Computed values

Mo2CoPdSi2 (R-3m, no. 166) was studied in DFT (LDA), where its average volume per atom equals 15.2 A^3/atom. Within DFT-PBEsol, InB4N5 (R3m, no. 160) is found to have an average volume per atom of 7.5 A^3/atom. Within DFT (LDA), TaMoCo6 (P-6m2, no. 187) is found to have an average volume per atom of 11.0 A^3/atom. Within DFT-PBEsol, Cu3In2GaSe6 (P-4m2, no. 115) (under biaxial strain of -0.5% in the (001) plane) is found to have an average volume per atom of 23.2 A^3/atom. ordered Zn0.5Hg0.5Se0.5Te0.5 (Pmm2, no. 25) was studied in DFT-PBE, where its average volume per atom equals 30.0 A^3/atom. Pb2Si3C5 (R3m, no. 160) was studied in DFT-PBE, where its average volume per atom equals 13.5 A^3/atom. ordered Sn0.3Si0.7 (R3m, no. 160) (under biaxial strain of +0.75% in the (0001) plane) was studied in GFN1-xTB (tight binding), where its average volume per atom equals 25.2 A^3/atom. When unstrained Ta2C (P-3m1) is measured, the volume is 13.77 Å³/atom (293 K, diffraction). Within PET-MAD-S 1.6 (machine-learned potential), anti-CdI2-type Ta2C (under biaxial strain of -1% in the (0001) plane) is found to have an average volume per atom of 13.6 A^3/atom.